Formula; Space group; Case; Method; Remark; Result; lab value
trigonal LaScAl2O6; P-3m1; -0.5% equibiaxial strain in (10-10); PBE; -; "lattice constant c 11.48 Å; mass per unit volume 4.594 g/cm³; nearest-neighbor distance averaged over all atoms 1.941 Å; shortest La–neighbor distance in the first coordination shell 2.356 Å; longest La–X distance (X = first-shell neighbor) 2.357 Å; strain component in the direction normal to (10-10) 0.637 %"; -
hexagonal CsBa2AsCl2; P-6m2; under uniaxial strain of +2.25% in the [11-20] direction; PBE; -; "lattice constant c 12.60 Å; mass per unit volume 3.825 g/cm³; nearest-neighbor distance averaged over all atoms 3.376 Å; shortest Cs–neighbor distance in the first coordination shell 3.511 Å; longest Cs–X distance (X = first-shell neighbor) 3.514 Å; average lateral strain -0.636 %"; -
tetragonal HgZnSnS4; I-4; under uniaxial strain of -4.5% in the [110] direction; PBEsol; -; "lattice constant c 10.93 Å; mass per unit volume 5.251 g/cm³; nearest-neighbor distance averaged over all atoms 2.365 Å; shortest Sn–neighbor distance in the first coordination shell 2.418 Å; longest Sn–X distance (X = first-shell neighbor) 2.420 Å; average lateral strain 1.119 %"; -
tetragonal LaMnZn2; P4/mmm; under uniaxial strain of -2% in the [100] direction; PBEsol; -; "lattice constant c 7.176 Å; mass per unit volume 7.378 g/cm³; nearest-neighbor distance averaged over all atoms 2.744 Å; shortest La–neighbor distance in the first coordination shell 3.133 Å; longest La–X distance (X = first-shell neighbor) 3.588 Å; average lateral strain 0.876 %"; -
hexagonal HfSiC2; P6_3mc; -; PBE; doubtful; lattice constant c 11.18 Å; -
Pb3O4; P42/mbc; +2% uniaxial strain along [100]; PBEsol; -; "lattice constant c 6.660 Å; mass per unit volume 8.794 g/cm³; nearest-neighbor distance averaged over all atoms 2.189 Å; shortest O–neighbor distance in the first coordination shell 2.148 Å; longest O–X distance (X = first-shell neighbor) 2.345 Å; average lateral strain -1.052 %"; "unstrained Pb3O4 (P42/mbc): a = 8.788, c = 6.551 Å; unstrained Pb3O4 (minium, P42/mbc): density 9100 kg/m³"
tetragonal YPt2InSb; P4/nmm; -; PBEsol; doubtful; lattice constant c 9.834 Å; -
Sr2TiSnO6; P4/m; -1.5% biaxial strain in the (110) plane; PBE; -; "lattice constant c 4.013 Å; mass per unit volume 5.700 g/cm³; nearest-neighbor distance averaged over all atoms 2.107 Å; shortest Ti–neighbor distance in the first coordination shell 1.939 Å; longest Ti–X distance (X = first-shell neighbor) 2.007 Å; strain component in the direction normal to (110) 1.010 %"; -
Pb5S4Se; R-3m; +1.6% uniaxial strain along [1-100]; PBE; -; "lattice constant c 52.07 Å; mass per unit volume 7.416 g/cm³; nearest-neighbor distance averaged over all atoms 3.017 Å; shortest Se–neighbor distance in the first coordination shell 3.091 Å; longest Se–X distance (X = first-shell neighbor) 3.097 Å; average lateral strain -0.480 %"; -
α-silicon nitride; -; +2.4% equibiaxial strain in (10-10); PBE; -; "lattice constant c 5.796 Å; mass per unit volume 3.019 g/cm³; nearest-neighbor distance averaged over all atoms 1.754 Å; shortest N–neighbor distance in the first coordination shell 1.743 Å; longest N–X distance (X = first-shell neighbor) 1.786 Å; strain component in the direction normal to (10-10) -1.521 %"; "unstrained Si3N4 (hexagonal, P31c): a = 7.748, c = 5.618 Å (298 K, hexagonal form with the longer c axis); unstrained Si3N4 (α, P31c): density 3184 kg/m³"
tetragonal Zr2NbCN2; I4mm; -; PBEsol; doubtful; lattice constant c 13.61 Å; -
V2FeAu; P4/mmm; at 16 GPa; PBEsol; doubtful; "lattice constant c 5.329 Å; nearest-neighbor distance averaged over all atoms 2.391 Å; longest Fe–X distance (X = first-shell neighbor) 2.664 Å"; -
SnO; Pmn21; -1% uniaxial strain along [001]; PBE+D3(BJ); doubtful; lattice constant c 3.873 Å; -
tetragonal PTO; -; -1.2% equibiaxial strain in (100); PBE; -; "lattice constant c 4.695 Å; mass per unit volume 7.303 g/cm³; nearest-neighbor distance averaged over all atoms 1.989 Å; shortest Pb–neighbor distance in the first coordination shell 2.486 Å; longest Pb–X distance (X = first-shell neighbor) 2.493 Å; strain component in the direction normal to (100) 0.899 %"; "unstrained PbTiO3 (P4mm): density 7.9 g/cm³ (single crystal); unstrained PbTiO3 (tetragonal perovskite, P4mm): a = 3.903, c = 4.154 Å (293 K)"
ilmenite-type LN; R-3; +1.2% equibiaxial strain in (10-10); PBEsol; -; "lattice constant c 14.33 Å; mass per unit volume 4.382 g/cm³; nearest-neighbor distance averaged over all atoms 1.937 Å; shortest Nb–neighbor distance in the first coordination shell 1.884 Å; longest Nb–X distance (X = first-shell neighbor) 2.131 Å; strain component in the direction normal to (10-10) -0.717 %"; "unstrained LiNbO3 (R-3): a = 5.212, c = 14.356 Å (diffraction); unstrained LiNbO3 (R3c): density 4700 kg/m³ (single crystal, trigonal 3m)"
tetragonal CsHg4As3; P4/mmm; -; PBE; doubtful; lattice constant c 9.994 Å; -
tetragonal ordered ZrGe0.5Si0.5O4; I-4; under uniaxial strain of -1% in the [100] direction; LDA; -; "lattice constant c 10.43 Å; mass per unit volume 5.770 g/cm³; nearest-neighbor distance averaged over all atoms 1.777 Å; shortest Zr–neighbor distance in the first coordination shell 2.093 Å; longest Zr–X distance (X = first-shell neighbor) 2.287 Å; average lateral strain 0.345 %"; -
tetragonal AgIn; P4/mmm; -1% equibiaxial strain in (100); PBEsol; -; "lattice constant c 4.143 Å; mass per unit volume 9.345 g/cm³; nearest-neighbor distance averaged over all atoms 3.011 Å; shortest Ag–neighbor distance in the first coordination shell 3.011 Å; longest Ag–X distance (X = first-shell neighbor) 3.136 Å; strain component in the direction normal to (100) 1.926 %"; -
alpha-potassium hydrogen difluoride; I4/mcm; under uniaxial strain of -0.75% in the [100] direction; PBE; -; "lattice constant c 6.915 Å; mass per unit volume 2.285 g/cm³; nearest-neighbor distance averaged over all atoms 1.563 Å; shortest H–neighbor distance in the first coordination shell 1.152 Å; longest H–X distance (X = first-shell neighbor) 1.152 Å; average lateral strain 0.234 %"; "unstrained KHF2 (F5_2 type, I4/mcm): a = 5.68, c = 6.82 Å; unstrained KHF2 (tetragonal, I4/mcm): density 2.37 g/cm³ (298 K)"
tetragonal TiNb2MoCo8; P-4m2; +2% equibiaxial strain in (100); PBE; -; "lattice constant c 6.811 Å; mass per unit volume 8.719 g/cm³; nearest-neighbor distance averaged over all atoms 2.481 Å; shortest Nb–neighbor distance in the first coordination shell 2.731 Å; longest Nb–X distance (X = first-shell neighbor) 2.976 Å; strain component in the direction normal to (100) -1.525 %"; -
tetragonal Sr2FeTaO6; P4/mmm; under uniaxial strain of -0.8% in the [100] direction; r2SCAN; -; "lattice constant c 8.120 Å; mass per unit volume 6.663 g/cm³; nearest-neighbor distance averaged over all atoms 2.103 Å; shortest O–neighbor distance in the first coordination shell 1.960 Å; longest O–X distance (X = first-shell neighbor) 2.100 Å; average lateral strain 0.199 %"; -
rhombohedral Li2CuGaAs2; R3m; P = 10 GPa; PBEsol; doubtful; lattice constant c 19.43 Å; -
tetragonal ordered Cd0.5Zn0.5O; P-4m2; under uniaxial strain of -0.75% in the [100] direction; PBEsol; -; "lattice constant c 4.940 Å; mass per unit volume 6.280 g/cm³; nearest-neighbor distance averaged over all atoms 2.035 Å; shortest Cd–neighbor distance in the first coordination shell 2.188 Å; longest Cd–X distance (X = first-shell neighbor) 2.189 Å; average lateral strain 0.285 %"; -
tetragonal BaPbTi2O6; I4mm; -; PBE; doubtful; lattice constant c 9.287 Å; -
RuCo2NiSi4; R-3m; -2.4% uniaxial strain along [11-20]; PBE; -; "lattice constant c 19.92 Å; mass per unit volume 7.119 g/cm³; nearest-neighbor distance averaged over all atoms 2.401 Å; shortest Si–neighbor distance in the first coordination shell 2.378 Å; longest Si–X distance (X = first-shell neighbor) 2.987 Å; average lateral strain 0.958 %"; -
rhombohedral GaAlO3; R3c; -0.75% equibiaxial strain in (10-10); PBEsol; -; "lattice constant c 13.10 Å; mass per unit volume 5.324 g/cm³; nearest-neighbor distance averaged over all atoms 1.877 Å; shortest Al–neighbor distance in the first coordination shell 1.864 Å; longest Al–X distance (X = first-shell neighbor) 1.972 Å; strain component in the direction normal to (10-10) 0.536 %"; -
hexagonal Cu3Sn; P6_3/mmc; under uniaxial strain of -1.5% in the [1-100] direction; r2SCAN; doubtful: the k-mesh, or the interpolation on it, may be too coarse; lattice constant c 4.250 Å; -
TiB12C2; R-3m; -; PBEsol; doubtful; "lattice constant c 12.82 Å; ⟨dNN⟩ (Ti site, 2-fold coordination) 1.932 Å"; -
Cu3PTe4; I-42m; +1% biaxial strain in the (100) plane; r2SCAN; -; "lattice constant c 11.77 Å; mass per unit volume 5.891 g/cm³; nearest-neighbor distance averaged over all atoms 2.548 Å; shortest Te–neighbor distance in the first coordination shell 2.538 Å; longest Te–X distance (X = first-shell neighbor) 2.587 Å; strain component in the direction normal to (100) -1.189 %"; -
ω-titanium; -; under uniaxial strain of +1% in the [11-20] direction; PBE; -; "lattice constant c 2.828 Å; mass per unit volume 4.613 g/cm³; nearest-neighbor distance averaged over all atoms 2.697 Å; shortest Ti–neighbor distance in the first coordination shell 2.632 Å; longest Ti–X distance (X = first-shell neighbor) 3.013 Å; average lateral strain -0.256 %"; "unstrained Ti (α (hcp), P63/mmc): density 4.54 g/cm³ (293 K); unstrained Ti (ω, hP2, P6/mmm): a = 4.625, c = 2.813 Å (metastable, decompressed)"
YSc2In2N5; R-3m; -0.5% biaxial strain in the (11-20) plane; PBEsol; -; "lattice constant c 39.10 Å; mass per unit volume 6.506 g/cm³; nearest-neighbor distance averaged over all atoms 2.284 Å; shortest N–neighbor distance in the first coordination shell 2.244 Å; longest N–X distance (X = first-shell neighbor) 2.342 Å; strain component in the direction normal to (11-20) 0.296 %"; -
tetragonal MnIrGa2; P4/mmm; under uniaxial strain of -0.5% in the [100] direction; PBEsol; -; "lattice constant c 6.508 Å; mass per unit volume 12.01 g/cm³; nearest-neighbor distance averaged over all atoms 2.595 Å; shortest Ir–neighbor distance in the first coordination shell 2.606 Å; longest Ir–X distance (X = first-shell neighbor) 3.254 Å; average lateral strain 0.192 %"; -